First-principles data

Al2C2La3Mn3 (P-4m2, tetragonal) (external pressure of 8 GPa) was studied in PBEsol, where its cell parameter a equals 4.371 angstrom, its c equals 8.989 angstrom, its density ρ equals 6.377 g/cm^3, its mean nearest-neighbor separation equals 2.272 angstrom, its shortest Mn nearest-neighbour distance equals 1.785 angstrom and its largest Mn–ligand distance in the first coordination shell equals 2.197 angstrom.

Within r2SCAN+D3(BJ), S6Sn2Zr (C2/m, monoclinic) (biaxial ε_∥ = -0.75%, (001) plane) is found to have a cell parameter a of 18.99 angstrom, a unit-cell edge length b of 3.630 angstrom, a c of 5.955 angstrom, a density ρ of 4.216 g/cm^3, a mean nearest-neighbor separation of 2.552 angstrom and a shortest S nearest-neighbour distance of 2.549 angstrom.

MoSe4W (Pmma, orthorhombic) (biaxial ε_∥ = +1%, (100) plane) was studied in PBE+D3(BJ), where its cell parameter a equals 12.71 angstrom, its unit-cell edge length b equals 3.313 angstrom, its c equals 5.739 angstrom, its density ρ equals 8.189 g/cm^3, its mean nearest-neighbor separation equals 2.537 angstrom and its shortest W nearest-neighbour distance equals 2.535 angstrom.

Within PBE, Mn3GeC (I4/mcm) is found to have a cell parameter a of 5.265 angstrom and a c of 8.078 angstrom. As measured, Mn3GeC (I4/mcm) has a = 5.38, c = 8.068 Å (diffraction).